Calculated properties

We ran PBEsol on AgCuAl2Te4 in No. 121 (remark: doubtful) and found that its static dielectric constant is 11.7.
We ran PBEsol on GaAlN2 in No. 59 (at 8 GPa) and found that its V/N is 8.6 A^3/atom.
When CuIn3P2Se2 in No. 115 is calculated with PBEsol, the c44 is 35.49 GPa, the ν_H is 0.318, the longitudinal wave velocity of the polycrystalline aggregate is 4.333 km/s, the shear sound speed (polycrystalline) is 2.237 km/s and the Debye temperature Θ_D from the average sound velocity is 255.8 K.
We ran mBJ on PbGe2Te3 in No. 8 (+2% biaxial strain parallel to (001)) and found that its calculated energy band gap is 0.75 eV.
When In2GaP3 in No. 119 (at 1 GPa) is calculated with PBEsol0, the calculated lowest direct band-gap energy E_dir is 2.237 eV.
When Pd6CuAu2Zn3 in No. 65 is calculated with vdW-DF3-opt1, the V/N is 14.5 A^3/atom.
When KRbF4 in No. 65 is calculated with r²SCAN (remark: doubtful: the cell and its end members may not have kept one structure), the enthalpy of mixing ΔH_mix from the I4/mmm end members RbF2 and KF2 is 8.246 meV/atom.
When In3GaAl2N6 in No. 156 is calculated with r2SCAN+D3(BJ)-ATM, the orientationally averaged effective hole mass (harmonic average) is 0.503 mₑ.
We ran r²SCAN on Ca4Si2Se7S in No. 6 (-0.8% biaxial strain parallel to (100)) and found that its static dielectric constant is 12.5.
When RbKPdBrCl3 in No. 6 is calculated with PET-MAD-S 1.6 (machine-learned potential), the V/N is 31.8 A^3/atom.
When Sr2PbO4 in No. 139 is calculated with PBEsol, the lowest ω_opt(Γ) (< 0 if imaginary) is -71.30 cm-1, the average ε_∞ is 4.679 and the long-wavelength index of refraction (isotropic average) is 2.163.
We ran MACE-MPA-0 (machine-learned potential) on BaIn2O2 in No. 141 (remark: without LO-TO splitting) and found that its ω_max(Γ) is 435 cm-1.
When SnGe3O4 in P1 (+2.25% biaxial strain in the (001) plane) is calculated with LDA (remark: without LO-TO splitting), the ω_max(Γ) is 581 cm-1.
As measured, unstrained RuSn2 (I4/mcm) has a volume of 19.37 Å³/atom (diffraction). When RuSn2 in No. 140 (+1.6% biaxial strain parallel to (100)) is calculated with r²SCAN, the V/N is 20.0 A^3/atom.
We ran rev-vdW-DF2 on SrPdAuSi2 in No. 119 (ε_[110] = +1.2%, uniaxial) and found that its V/N is 19.2 A^3/atom.
We ran LDA on Ga3AlP2As2 in No. 25 and found that its calculated lowest direct band-gap energy E_dir is 1.224 eV.
When In4Al2PSb5 in No. 156 (biaxially strained by +3% in the (0001) plane, cell otherwise fixed) is calculated with PBEsol, the E_strain is 18.57 meV/atom and the avg. in-plane stress (+ = tension) is 2.979 GPa.
When MgCN2 in R-3m (-1.6% uniaxial strain along [11-20]) is calculated with HSE06, the calculated energy band gap is 5.03 eV.
When Mg2ZnI6 in No. 12 (lattice parameters set to Mg2CdI6 values) is calculated with r2SCAN+D3(BJ), the calculated lowest direct band-gap energy E_dir is 2.914 eV.
We ran PBEsol on Cs2KZrOH5 in I4mm (+1% uniaxial strain along [100], other dimensions held) (remark: without LO-TO splitting) and found that its ω_max(Γ) is 1432 cm-1.
When BeHgZn2S4 in I-42m is calculated with HSE06, the enthalpy of formation is -0.83 eV/atom.
We ran PBEsol on B2NP in No. 26 and found that its longitudinal wave velocity of the polycrystalline aggregate is 12.76 km/s, its shear sound speed (polycrystalline) is 8.211 km/s and its Debye temperature Θ_D from the average sound velocity is 1311 K.
When Gd3GaC in No. 221 is calculated with HSE03, the calculated energy band gap is 0.00 eV.
We ran PBEsol on Sc3GaN4 in No. 65 (-1% biaxial strain parallel to (010)) and found that its E_strain is 2.965 meV/atom and its avg. in-plane stress (+ = tension) is -4.309 GPa.
When DyRu2P2 in No. 139 is calculated with PBEsol+DMFT (remark: 4f levels left out), the calculated energy band gap is 0.00 eV.
When monoclinic VBiO4 in C2/c is calculated with r²SCAN, the calculated energy band gap is 2.42 eV.
When Co3In2Ge in No. 65 is calculated with PBEsol, the V/N is 13.7 A^3/atom.
When MgAg2SiS4 in No. 82 is calculated with BEEF-vdW, the enthalpy of formation is -0.73 eV/atom.
When Al3InS2Se4 in No. 1 is calculated with LDA, the orientationally averaged effective hole mass (harmonic average) is 0.556 mₑ and the enthalpy of mixing ΔH_mix from the Cc end members Al2SSe2 and In2SSe2 is 0.765 meV/atom.
We ran RPA@r2SCAN on RuPtP in No. 216 and found that its enthalpy of formation is -0.41 eV/atom.
We ran r²SCAN on Ba2CdB2O6 in C2/m (+3% uniaxial strain along [010], other dimensions held) and found that its mean nearest-neighbor separation is 1.721 Å, its shortest bond length from Ba to its first coordination sphere is 2.762 Å and its distance from Ba to its farthest first-shell neighbor is 2.923 Å.
When InAl4N5 in R-3m is calculated with LAK (remark: doubtful: it includes the strain energy of another functional's geometry), the enthalpy of formation is -0.98 eV/atom.